DFT results

Compound; Symmetry; Case; Theory; Remark; Result; measured
rock-salt BaO; Fm-3m; -; LAK; -; bulk modulus K 74 GPa; bulk modulus 69 GPa (NaCl type)
demicheleite-(Br) (bismuth sulfobromide); Pnma; -; PBE+D3; -; enthalpy of formation -0.6 eV atom⁻¹; formation enthalpy -168.2 kJ/mol, or -0.5811 eV/atom (powder, 298 K, decomposition pressure measurements)
monoclinic GdCd4O(BO3)3; Cm; -; PBEsol; -; atomic volume 12 Å³/atom; volume 12.04 Å³/atom (293 K, diffraction)
BIBO (bismuth triborate); -; -; revPBE; it relaxed far from the starting structure; enthalpy of formation -2.0 eV atom⁻¹; -
orthorhombic Cs2Ba3(P2O7)2; P2_12_12_1; -; PBE; -; enthalpy of formation -2.6 eV atom⁻¹; -
CeN; Fm-3m; -; revPBE; -; spin magnetic moment of Ce 0.35 Bohr magnetons; -
wurtzstannite copper cadmium germanium sulfide; -; -; vdW-DF-cx; -; "lattice parameter a 7.672 Å; unit-cell edge length b 6.510 Å; c 6.278 Å"; a = 7.702, b = 6.549, c = 6.293 Å (orthorhombic wurtzite-like, diffraction, on the paper's own axes)
A15 Ti3Ir; -; -; rev-vdW-DF2; -; spin magnetic moment of Ti 0.00 Bohr magnetons; -
hexagonal CsMnBr3 (cesium manganese bromide); P6_3/mmc; -; RPBE; -; enthalpy of formation -1.3 eV atom⁻¹; -
monoclinic Na2In2GeSe6; Cc; r2SCAN+rVV10 optimized structure; an optimally tuned hybrid with spin-orbit coupling; -; theoretical bandgap energy 3.0 eV; band gap 2.47 eV (powder, UV-vis-NIR diffuse reflectance)
ScF3; Pm-3m; -; BLYP; -; lattice parameter a 4.088 Å; a = 4.011 Å (ReO3 type, 298 K)
monoclinic Ca4LaO(BO3)3 (lanthanum calcium oxyborate); Cm; -; PBE0; -; atomic volume 13 Å³/atom; volume 13.01 Å³/atom (diffraction)
cotunnite-type strontium hydride; -; -; SCAN; -; "lattice parameter a 6.298 Å; unit-cell edge length b 3.813 Å; c 7.267 Å"; a = 6.361, b = 3.857, c = 7.303 Å (293 K, diffraction, on the paper's own axes)
chalcopyrite AgGaS2; I-42d; -; B3LYP; -; highest Γ-point phonon frequency including LO-TO splitting 374 cm-1; -
chalcopyrite ZnGeP2; I-42d; -; revPBE; the highest polar mode's; TO(Γ) frequency 366 cm-1; -
LBO (lithium triborate); Pna2_1; -; HSE06; -; enthalpy of formation -2.5 eV atom⁻¹; formation enthalpy -2335.9 kJ/mol (orthorhombic, 298 K)